Calculated properties

Crystal, Symmetry, Theory, Remark, Result, expt.
Cu1 O1 Sc1 Se1, "P2221, no. 17", HSE06, -, theoretical minimum direct band gap 2.08 eV; bandgap calculated with spin–orbit coupling (SOC) 2.06 eV, -
Al2 Cu1 La3 O9, "P-3m1, no. 164", HSE06, -, theoretical minimum direct band gap 2.65 eV, -
orthorhombic trithallium lead pentabromide, -, HSE06, -, theoretical minimum direct band gap 3.69 eV; bandgap calculated with spin–orbit coupling (SOC) 3.12 eV; theoretical spin-orbit-corrected direct band-gap energy 3.12 eV, -
N2 O1 Ta1 Y1, "P-1, no. 2", r²SCAN, -, theoretical minimum direct band gap 2.09 eV; bandgap calculated with spin–orbit coupling (SOC) 1.84 eV, "N2 O1 Ta1 Y1 (alloy, Pnma): band gap = 2.1 eV (diffuse reflectance)"
Cu2HgSnTe2S2, Fmm2, HSE06, -, theoretical minimum direct band gap 0.29 eV; bandgap calculated with spin–orbit coupling (SOC) 0.21 eV; theoretical spin-orbit-corrected direct band-gap energy 0.23 eV, -
Bi1 Ga1 Sn1 Te1, "R3m, no. 160", HSE06, -, theoretical minimum direct band gap 0.37 eV; bandgap calculated with spin–orbit coupling (SOC) 0.00 eV, -
BiFePaO6, Cmm2, HSE06, -, theoretical minimum direct band gap 1.62 eV; bandgap calculated with spin–orbit coupling (SOC) 1.30 eV, -
F6 Pb1 Rb1 Sc1, "Imma, no. 74", r²SCAN, -, theoretical minimum direct band gap 4.59 eV; bandgap calculated with spin–orbit coupling (SOC) 4.24 eV, -
TiV2O4, Fd-3m, GW (G₀W₀@r²SCAN), -, theoretical minimum direct band gap 1.44 eV; bandgap calculated with spin–orbit coupling (SOC) 1.38 eV; quasiparticle renormalization factor Z at the VBM 0.63; Z factor at the conduction band edge 0.64, -
La2 O5 Re1, "I4/m, no. 87", HSE06, -, theoretical minimum direct band gap 2.15 eV; bandgap calculated with spin–orbit coupling (SOC) 1.99 eV; theoretical spin-orbit-corrected direct band-gap energy 2.00 eV, -
Np1 Te3 Tl2, "C2/m, no. 12", r²SCAN+rVV10, -, theoretical minimum direct band gap 0.47 eV; bandgap calculated with spin–orbit coupling (SOC) 0.36 eV, -
Cu3N (copper nitride), "Pm-3m, no. 221", r²SCAN, -, theoretical minimum direct band gap 0.81 eV, "Cu3N (Pm-3m): smallest direct gap = 2.22 eV (film, deposited at N2 flow ratio 0.7, 5.0 Pa, Tauc plot)"
Ba1 O6 Pd1 W1, "P312, no. 149", HSE06, -, theoretical minimum direct band gap 3.12 eV; bandgap calculated with spin–orbit coupling (SOC) 3.00 eV; theoretical spin-orbit-corrected direct band-gap energy 3.04 eV, -
Nb1 O12 P3 Zr1, "R3c, no. 161", HSE06, -, theoretical minimum direct band gap 4.65 eV; bandgap calculated with spin–orbit coupling (SOC) 4.64 eV, -
Ba2 Cs1 Np1 O5, "Immm, no. 71", HSE06, -, theoretical minimum direct band gap 3.02 eV, -
Cs2 Se3 Si1, "C2/m, no. 12", HSE06, -, theoretical minimum direct band gap 3.26 eV; bandgap calculated with spin–orbit coupling (SOC) 3.16 eV, -
Ag1 K1 Pu2 S4, "Cmcm, no. 63", HSE06, -, theoretical minimum direct band gap 1.76 eV, -
Hg1 I6 K2 Pa1, "R3, no. 146", HSE06, -, theoretical minimum direct band gap 3.18 eV, -
Ba1 Cl1 S1 Tl1, "R3m, no. 160", HSE06, -, theoretical minimum direct band gap 3.44 eV; bandgap calculated with spin–orbit coupling (SOC) 3.30 eV; theoretical spin-orbit-corrected direct band-gap energy 3.30 eV, -
Ag1 Ca1 Cl5 K2, "Cmc21, no. 36", r²SCAN+rVV10, -, theoretical minimum direct band gap 3.60 eV, -
ordered In0.5Ga0.5N, "Pmc21, no. 26", HSE06, -, theoretical minimum direct band gap 1.59 eV; bandgap calculated with spin–orbit coupling (SOC) 1.59 eV, "In0.5Ga0.5N (alloy, wurtzite, P63mc): band gap = 1.75 eV (film, 295 K, optical absorption)"
VOF2, P1, r²SCAN+U, -, theoretical minimum direct band gap 1.58 eV, -
Se2 Tl1 Tm1, "R-3m, no. 166", HSE06, 4f levels left out, theoretical minimum direct band gap 2.56 eV; bandgap calculated with spin–orbit coupling (SOC) 1.43 eV; theoretical spin-orbit-corrected direct band-gap energy 2.40 eV, -
Cu2 Si1 Te3, "Fdd2, no. 43", HSE06, -, theoretical minimum direct band gap 0.84 eV; bandgap calculated with spin–orbit coupling (SOC) 0.64 eV; theoretical spin-orbit-corrected direct band-gap energy 0.67 eV, -
Br12 Pd1 Sc7, "R-3, no. 148", r²SCAN+rVV10, -, theoretical minimum direct band gap 0.38 eV, -
C2H8CdN4O8Re2S2, "P-1, no. 2", HSE06, -, theoretical minimum direct band gap 4.03 eV; bandgap calculated with spin–orbit coupling (SOC) 4.00 eV; theoretical spin-orbit-corrected direct band-gap energy 4.00 eV, -
H1 Se1 Te1 V1, "R3m, no. 160", r²SCAN+rVV10, -, theoretical minimum direct band gap 1.31 eV; bandgap calculated with spin–orbit coupling (SOC) 0.77 eV, -
Cs1 Ga1 H4, "Pnma, no. 62", r²SCAN, -, theoretical minimum direct band gap 5.29 eV, -
AlOCl (aluminum oxychloride), "Pmmn, no. 59", HSE06, -, theoretical minimum direct band gap 7.61 eV; bandgap calculated with spin–orbit coupling (SOC) 7.42 eV, -
NaEuCr2O8, I-4, r²SCAN, -, theoretical minimum direct band gap 0.33 eV, -
F1 Mg1 Sb1 Sr1, "P4/nmm, no. 129", HSE06, -, theoretical minimum direct band gap 1.71 eV; bandgap calculated with spin–orbit coupling (SOC) 1.50 eV; theoretical spin-orbit-corrected direct band-gap energy 1.50 eV, -
Rb2U2VSe6, C2/m, HSE06, -, theoretical minimum direct band gap 1.78 eV, -